* Ti2Br5Cl [Amm2]: PBEsol+DMFT largest lasting moment of a d shell in the paramagnet 0.552 μB, largest instantaneous moment of a d shell 1.451 μB, mass enhancement of the quasiparticles 1.646
* cadmium(II) selenide (CdSe) [P6_3/mmc]: r2SCAN meta-GGA volume 23.2 Å³/atom; vs lab value: CdSe (P63mc): volume 28.05 Å³/atom (diffraction)
* C4Cl4S3 [P-1]: r2SCAN+rVV10 calculated band gap 1.93 eV
* Ba2Au3Pb4As [P-4m2]: rMS-RPBEl volume 29.1 Å³/atom
* K3AuS2 [R32]: DFT (PBEsol) formation energy -0.76 eV/atom
* LaYIn2O6 [P4/mmm]: MACE-MPA-0 (machine-learned potential) lowest optical phonon at the zone centre (negative if imaginary) -225.3 cm⁻¹
* hexagonal graphite (carbon): mTASK reflectance at 589 nm 25.61 %, refractive index at 589 nm 2.372, extinction coefficient at 589 nm 1.177, refractive index at 193 nm 0.796, extinction coefficient at 193 nm 1.024; vs lab value: refractive index 2.5 (graphite, at 589 nm)
* LiCuAg2Cl4 [Amm2]: DFT (PBEsol) energy relative to the I-42m order 0.230 meV/atom
* Cd6MgZnS6Se2 [Fmm2], +3.6% (010) biaxial strain: r2SCAN meta-GGA hole mass (harmonic mean over directions) 0.401 m_e, energy relative to the unstrained cell 17.91 meV/atom, mean in-plane stress, positive in tension 3.315 GPa
* Li3Sn [Fm-3m]: DFT-LDA calculated band gap 0.00 eV
* In2Ga2P3As [Pm], +0.75% (001) biaxial strain: r2SCAN meta-GGA mean electron effective mass 0.08 m_e
* Mg3ZnSTe3 [R3m]: r2SCAN meta-GGA (remark: doubtful: two programs disagree under PBEsol) lattice constant c 42.96 Å